Computed values

Q: What does HSE06@PBE give for neutral Va_Ga (site 2 of 2) in monoclinic CaGa4O7 in C2/c (24-atom cell) (remark: doubtful)?
A: The calculated largest gap near EF is 2.052 eV.

Q: What does LDA give for rhombohedral ordered In1.5Ga0.5O3 in R3?
A: The calculated largest gap near EF is 1.251 eV and the calculated E_gap (HOMO-LUMO) is 1.251 eV.

Task: estimate the PBE0 result for neutral Si_Sn in trigonal ordered Si0.5Ge0.25Sn0.25 in P3m1 (36-atom cell).
Answer: calculated largest gap near EF 1.283 eV and calculated E_gap (HOMO-LUMO) 1.283 eV

In the lab, undoped MgGeO3 (Pbca) shows an optical gap of 5.68 eV (polycrystal, 295 K, diffuse reflectance).
Q: What does r²SCAN give for neutral Ge_Mg in monoclinic MgGeO3 in C2/m (30-atom cell)?
A: The calculated largest gap near EF is 1.950 eV and the calculated E_gap (HOMO-LUMO) is 1.468 eV.

Q: What does SCAN give for Bi_Ge in tetragonal ordered Ge0.5Si0.5O2 in I4_1md (1 in 6)?
A: The calculated largest gap near EF is 1.203 eV and the calculated E_gap (HOMO-LUMO) is 0.000 eV.

Q: What does HSE06 give for Nb_Zr in trigonal ordered Hf0.5Zr0.5S2 in P-3m1 (1 in 9) (remark: doubtful)?
A: The calculated largest gap near EF is 0.692 eV and the net μ_spin per cell is 1 μ_B.

Q: What does PBE give for Br_Te (site 1 of 6) in a sheet of BiSb3Te6 (1 in 12)?
A: The calculated largest gap near EF is 0.559 eV and the calculated E_gap (HOMO-LUMO) is 0.000 eV.

As measured, undoped Li2GeO3 (Cmc21) has an optical gap of 6.0 eV.
Task: estimate the PW91 result for Cl_O (4-fold site) in orthorhombic Li2GeO3 in Cmc2_1 (1 in 18).
Answer: calculated largest gap near EF 2.427 eV and calculated E_gap (HOMO-LUMO) 0.060 eV